DFT results

Nb1 Si6 Ta2 [C222, #21] (+2.4% biaxial strain in the (001) plane) was studied in GGA-PBE, where its V/N equals 15.3 Å³/atom.
Within MACE-MPA-0 (machine-learned potential), Y2CaSe4 [P3m1] (at 1.5 GPa) is found to have a V/N of 34.8 Å³/atom.
As1 In8 P1 Sb6 [Imm2, #44] (+1.5% uniaxial strain along [100]) was studied in r²SCAN, where its V/N equals 33.3 Å³/atom.
Hf1 Nb1 Se8 Zr2 [R3m, #160] (at 4 GPa) was studied in CHGNet 0.3.0 (machine-learned potential), where its V/N equals 21.4 Å³/atom.
Zr2SeTe3 [Pm] was studied in r2SCAN+D3(BJ), where its V/N equals 30.3 Å³/atom.
Within PET-OMat-S (machine-learned potential), V3CN2 [C2/m] is found to have a V/N of 8.9 Å³/atom.
Ir1 Mo1 [R-3m, #166] (+3% biaxial strain in the (0001) plane) was studied in GGA-PBEsol, where its V/N equals 15.3 Å³/atom. Measurements on unstrained Ir1 Mo1 (Pmma) find a volume of 14.64 Å³/atom (diffraction).
Within PET-OMAD-S (machine-learned potential), SiSn3Se8 [Cmmm] (at 1 GPa) is found to have a V/N of 24.6 Å³/atom.
24R-SiC [R3m] (+0.75% uniaxial strain along [11-20]) was studied in Vashishta (force field), where its V/N equals 10.4 Å³/atom. Measurements on unstrained SiC (24-layer polytype, R3m) find a volume of 10.37 Å³/atom (diffraction).
Within CHGNet 0.3.0 (machine-learned potential), Hf1 N5 Nb4 [Immm, #71] (at 5 GPa) is found to have a V/N of 10.9 Å³/atom.
Within GGA-PBE, GeBi2Te4 [I-4m2] is found to have a V/N of 34.2 Å³/atom. In the lab, GeBi2Te4 (R-3m) shows a volume of 29.61 Å³/atom (diffraction).
Ba2 F3 N3 Zr2 [P4mm, #99] was studied in GGA-PBE, where its V/N equals 17.6 Å³/atom.